Calculations on Ba3BiN (space group P63/mmc) with r²SCAN yield an E_f of -1.0 eV/atom.
With GGA-PBE, we obtain for Re2Be (space group I4/mmm) a mean atomic volume of 13 Å3/atom.
With HSE, we obtain for OSe3Th2 (space group P-3m1) a calculated direct band gap of 2.93 eV.
With r²SCAN, we obtain for CuMgO2 (space group Cmme) a ρ of 5.28 g/cm^3, a ΔE vs. competing phases of 33 meV atom⁻¹ and an E_coh of 4.66 eV/atom.
With r²SCAN+rVV10, we obtain for AsMg3Sb (space group C2/m) a ρ of 3.35 g/cm^3, a ΔE vs. competing phases of 60 meV atom⁻¹ and an E_coh of 2.84 eV/atom.
Experimentally, BiLiO2 (Ibam) has a volume of 14.51 Å³/atom (diffraction). Calculations on BiLiO2 (space group C2/c) with r²SCAN yield a mean atomic volume of 15 Å3/atom.
Calculations on Cr2F6Rb (space group Fm-3m) with r²SCAN yield a calculated Eg of 0.0 eV.
Calculations on SiClF3 (space group R3m) with r²SCAN yield a ρ of 1.86 g/cm^3 and a ΔE vs. competing phases of 21 meV atom⁻¹.
With HSE, we obtain for BaMgO2 (space group P3121) a mean atomic volume of 17 Å3/atom.
With r²SCAN, we obtain for Na2W3Mo3S6 (space group P-6) a ρ of 6.52 g/cm^3, a ΔE vs. competing phases of 105 meV atom⁻¹ and an E_coh of 5.08 eV/atom.
Calculations on SmTaON2 (space group P212121) with GGA-PBE yield an E_f of -1.9 eV/atom.
With PBEsol+DMFT at 600 K with no U on the anions, we obtain for KLaO4Tc (space group P4/nmm) (double counting: following, kelvin: 600) a share of the density of states projected onto magnetic ions at the poorer gap edge in dynamical mean-field theory (0 if there is no gap or a wide band sets it) of 0.0 %.